Computed values

| formula | space group | system | observed | theory | remark | V/N [Å³/atom] |
|---|---|---|---|---|---|---|
| LiNbO3 | P4mm | - | LiNbO3 (R3c): volume 10.63 Å³/atom (293 K, diffraction) | PBEsol | - | 12.4 |
| Zn2SeTe | P3m1 | at 2 GPa | - | PBEsol | - | 24.3 |
| Ni3Fe | C2/m | +0.5% equibiaxial strain in (001) | unstrained Ni3Fe (Pm-3m): volume 11.14 Å³/atom (diffraction) | PBE | - | 11.2 |
| InBP2 | P3m1 | - | - | r²SCAN | - | 18.2 |
| zavaritskite (BiOF) | - | - | volume 14.57 Å³/atom (diffraction) | r²SCAN | - | 14.5 |
| Ti3Nb2WN6 | Cmmm | - | - | PET-OMat-S (machine-learned potential) | - | 10.3 |
| Mg4PbP2As2 | P4/mmm | - | - | PBEsol | - | 24.3 |
| ilmenite-type MnSnO3 | R-3 | - | volume 12.02 Å³/atom (diffraction) | PBEsol | - | 11.9 |
| WSTe | R3m | - | - | r2SCAN+D3(BJ) | - | 21.4 |
| WC | R3m | -2.4% equibiaxial strain in (0001) | unstrained WC (P-6m2): volume 10.38 Å³/atom (diffraction) | vdW-DF-C09 | - | 10.1 |
| HgSbSe2 | R-3m | - | - | PBEsol | - | 24.8 |
| ordered Hf0.5Zr0.5S2 | Pmmn | - | - | LDA | - | 19.5 |
| SnSi11 | C222 | at 12 GPa | - | PBEsol | - | 14.6 |
| ordered Zr0.6Ti0.4O2 | I4/mmm | at 4.5 GPa | - | rigid-ion Morse (force field) | - | 10.5 |
| TiO2-B | - | +1.5% equibiaxial strain in (100) | unstrained TiO2 (P42/mnm): volume 10.39 Å³/atom (300 K, diffraction) | rigid-ion Morse (force field) | doubtful: it relaxed to a cell whose proportions differ from the given one's by over 8% | 12.3 |
| Y3NiC4 | Immm | - | - | PBE | - | 13.6 |